Computed values

Task: estimate the PET-MAD-S 1.6 (machine-learned potential) result for Li2InGaTe4 (lithium indium gallium telluride) (space group I-4) (at 8 GPa).
Answer: atomic volume 26.0 Å^3/atom

Task: estimate the LAK result for ZrAuGe2 (zirconium gold germanide) (space group P4/mmm).
Answer: atomic volume 18.6 Å^3/atom

Task: estimate the MACE-MPA-0 (machine-learned potential) result for Na3BiSe4 (sodium bismuth selenide) (space group I-42m).
Answer: atomic volume 34.0 Å^3/atom

Q: What does BEEF-vdW give for the Sc-Rh-Pt compound ScRh2Pt (space group P4/mmm)?
A: The atomic volume is 15.6 Å^3/atom.

Q: What does PET-OMat-S (machine-learned potential) give for lithium orthoarsenate (Li3AsO4) (space group I-42m)?
A: The atomic volume is 10.8 Å^3/atom.

Q: What does CHGNet 0.3.0+D3(BJ) (machine-learned potential) give for Ag5BrI4 (space group I4/mmm) (-2% biaxial strain in the (110) plane)?
A: The atomic volume is 26.4 Å^3/atom.

Task: estimate the BLYP result for Ba2SSe (space group R3m).
Answer: atomic volume 36.9 Å^3/atom

Task: estimate the DFT-PBEsol result for kesterite-type Cu2GeTe4Zn (+1% uniaxial strain along [100]).
Answer: atomic volume 26.6 Å^3/atom

Q: What does DFT-PBEsol give for CdHg2SnTe4 (cadmium mercury tin telluride) (space group I-4)?
A: The atomic volume is 36.9 Å^3/atom.

Task: estimate the DFT-PBEsol result for La2Ni3P4 (lanthanum nickel phosphide) (space group P-4m2).
Answer: atomic volume 16.2 Å^3/atom

Task: estimate the r2SCAN+rVV10 result for the Sc-Ni compound ScNi (space group Pm-3m).
Answer: atomic volume 15.4 Å^3/atom
Experiment gives it a volume of 15.94 Å³/atom (diffraction).

Task: estimate the DFT (r2SCAN) result for Sc3InB4 (scandium indium boride) (space group Pmmm).
Answer: atomic volume 12.9 Å^3/atom

Task: estimate the HSE06+D3(BJ) result for HfTiTe4 (hafnium titanium telluride) (space group P2/m) (at 6 GPa).
Answer: atomic volume 23.6 Å^3/atom

Q: What does DFT (r2SCAN) give for SrCO3 (space group R3m)?
A: The atomic volume is 12.8 Å^3/atom.
As measured, SrCO3 (Pnma) has a volume of 12.95 Å³/atom (diffraction).

Q: What does DFT (r2SCAN) give for CGeSi8 (space group R3m) (+1.5% biaxial strain in the (10-10) plane)?
A: The atomic volume is 18.8 Å^3/atom.

Task: estimate the hybrid DFT (HSE06) result for ZnGaN2 (zinc gallium nitride) (space group P-4m2).
Answer: atomic volume 11.7 Å^3/atom

Q: What does PET-OMAD-S (machine-learned potential) give for AgTlTe (silver thallium telluride) (space group Pnma)?
A: The atomic volume is 26.9 Å^3/atom.
When it is measured, the volume is 27.44 Å³/atom (diffraction).

Task: estimate the TM result for the Ru-Ir compound RuIr3 (space group Pmmm).
Answer: atomic volume 13.9 Å^3/atom

Task: estimate the PET-OMat-S (machine-learned potential) result for Fe2CuAl3 (space group P4/mmm) (-0.75% uniaxial strain along [110]).
Answer: atomic volume 12.2 Å^3/atom

Task: estimate the hybrid DFT (HSE06) result for the W-Ru-Co-Ni compound WRuCoNi (space group Pmmm) (+3% biaxial strain in the (001) plane).
Answer: atomic volume 13.0 Å^3/atom

Task: estimate the DFT (r2SCAN) result for NaCl-type barium monotelluride (at 1 GPa).
Answer: atomic volume 42.7 Å^3/atom
When BaTe (Fm-3m) at ambient pressure is measured, the volume is 42.62 Å³/atom (diffraction).

Task: estimate the PET-OMat-S (machine-learned potential) result for GeHfO8Si2 (space group Immm).
Answer: atomic volume 9.7 Å^3/atom

Q: What does DFT (LDA) give for AuCdCuSiTe4 (space group I-4)?
A: The atomic volume is 27.6 Å^3/atom.

Q: What does PET-OMAD-S (machine-learned potential) give for half-Heusler IrSbTi (space group F-43m)?
A: The atomic volume is 19.1 Å^3/atom.